First-principles data

| Crystal | Symmetry | System | Method | Remark | Result | lab value |
|---|---|---|---|---|---|---|
| Ga2Al2P3As | P3m1 | on the lattice of Ga2Al2P3Sb | r²SCAN | without LO-TO splitting | highest zone-center phonon frequency 420 cm-1 | - |
| MnFe7N2 | I4/mmm | - | PBEsol+DMFT | - | largest lasting moment of a d shell in the paramagnet 2.900 μB; largest instantaneous moment of a d shell 3.254 μB | - |
| NiCuZnAl intermetallic | F-43m | on the lattice of PdCuZnAl | mBEEF | - | density of states within about 0.2 eV of the Fermi level 0.344 states/eV per atom; mean Fermi velocity 9.247 10⁵ m/s; largest spin moment on one atom 0.000 μB | - |
| Sc2HfIr2 | P-3m1 | - | PET-MAD-S 1.6 (machine-learned potential) | - | volume 19.8 Å³/atom | - |
| HfZr2Ta3Mn6 | Cmmm | - | PBEsol | doubtful: it relaxed to a cell whose proportions differ from the given one's by over 8% | volume 14.6 Å³/atom | - |
| TiCuZnIn intermetallic | Pmmm | - | HSE06 | doubtful: it relaxed to a cell whose proportions differ from the given one's by over 8% | lowest optical phonon at the zone centre (negative if imaginary) 73.38 cm⁻¹ | - |
| ordered Mg0.5Zn0.5O | P-4m2 | +1% biaxial strain in the (001) plane | PBEsol | - | volume 11.9 Å³/atom | - |
| zirconium titanium tin phosphide (Zr3Ti3Sn2P) | P-62m | - | vdW-DF-cx | - | volume 18.9 Å³/atom | - |
| ordered Cd0.5Hg0.25Zn0.25Te | P3m1 | - | HSE06 | - | lattice constant a 4.559 Å; lattice constant c 15.01 Å; density 6.153 g/cm³; mean distance to the nearest neighbour 2.774 Å; shortest distance from Cd to its first shell of neighbours 2.819 Å; longest distance from Cd to its first shell of neighbours 2.845 Å | - |
| Ta2CoNi3 intermetallic | R-3m | - | LDA | doubtful: it includes the strain energy of another functional's geometry | energy of mixing from TaCo2 and TaNi2 in the Fd-3m structure -15.29 meV/atom | - |
| MoWPt10 | C2/m | - | PET-OMAD-S (machine-learned potential) | - | shear modulus (Hill average) 94.05 GPa; Young's modulus (Hill average) 252.4 GPa; highest zone-centre vibration of the computed cell 199.8 cm⁻¹; energy of mixing from WPt5 and MoPt5 in the Cmmm structure -0.022 meV/atom; Poisson's ratio (Hill average) 0.342; longitudinal speed of sound in a polycrystal 4.362 km/s | - |
| palladium phosphide (Pd2P) | Fm-3m | - | PBEsol | - | elastic constant C44 44.35 GPa; Drude plasma energy (mean over directions) 6.607 eV; resistivity times mean free path, ρλ (mean over directions) 7.136 10⁻¹⁶ Ω m²; Poisson's ratio (Hill average) 0.395; longitudinal speed of sound in a polycrystal 5.138 km/s; transverse speed of sound in a polycrystal 2.138 km/s | - |
| ordered Ag2LiIn0.5Ga0.5 | Cmmm | on the lattice of Ag4Zn2InGa | HSE06 | - | density of states within about 0.2 eV of the Fermi level 0.267 states/eV per atom | - |
| magnesium nickel sulfide (MgNi3S4) | P-43m | on the lattice of MnNi3S4 | HSE06 | - | density of states within about 0.2 eV of the Fermi level 0.548 states/eV per atom | - |
| Al2InGaAsSb3 | Amm2 | - | LDA | - | volume 28.0 Å³/atom | - |
| AlNi intermetallic | R-3m | - | TM | - | volume 12.1 Å³/atom | AlNi (Pm-3m): volume 11.96 Å³/atom (diffraction) |
| Tl2MnCl5Br | I4mm | - | PBEsol | - | formation energy -0.99 eV/atom | - |
| Ti2RuRh intermetallic | Fm-3m | - | PET-OMAD-S (machine-learned potential) | - | formation energy -0.73 eV/atom | - |
| CsRbMg3SiAs4 | P2 | +4.5% shear strain between [010] and [100] | r²SCAN | - | mean distance to the nearest neighbour 2.743 Å; shortest distance from Mg to its first shell of neighbours 2.597 Å; longest distance from Mg to its first shell of neighbours 3.063 Å | - |
| Hf2MoRu intermetallic | P4/mmm | - | PBEsol | - | bulk modulus 193 GPa | - |
| potassium lithium gallium fluoride (K2LiGaF6) | Fm-3m | - | LDA | doubtful: it includes the strain energy of another functional's geometry | formation energy -3.12 eV/atom | - |
| Ti3MoS2Se6 | Pmm2 | - | r2SCAN+D3(BJ) | - | density 5.157 g/cm³; mean distance to the nearest neighbour 2.501 Å; lattice constant a 3.385 Å; lattice constant b 12.50 Å; lattice constant c 5.919 Å; mean distance from Ti to its 6 nearest neighbours 2.529 Å | - |
| KGdPo2 | P63/mmc | - | PBEsol | - | formation energy -1.13 eV/atom | - |
| MgCdGe2P4 | I-4 | - | PBEsol | - | bulk modulus 71 GPa | - |
| CsKScInCl6 | R3 | - | PBE0 | - | calculated band gap 4.60 eV | - |
| CsInO2 | R3m | - | PBEsol | without LO-TO splitting | highest zone-center phonon frequency 445 cm-1 | - |
| CaInN | P4/nmm | - | HSE06 | - | volume 18.3 Å³/atom | - |
| ZrAl2 intermetallic | P6/mmm | - | SCAN | - | density of states within about 0.2 eV of the Fermi level 0.368 states/eV per atom; mean Fermi velocity 6.631 10⁵ m/s | - |
| TiNbVW intermetallic | F-43m | -1.5% biaxial strain in the (001) plane | vdW-DF3-opt2 | without LO-TO splitting | highest zone-center phonon frequency 247 cm-1 | - |
| CaLa2SnO6 | R3 | - | LDA | - | volume 14.0 Å³/atom | - |
| LaAg2Al2 intermetallic | I4/mmm | at 6 GPa | LDA | without LO-TO splitting | highest zone-center phonon frequency 391 cm-1 | - |
| c-BN | - | - | HSE06+BSE | - | refractive index at 589 nm with excitons 2.242 | refractive index 2.117 (cubic (zincblende), at 589 nm, 300 K) |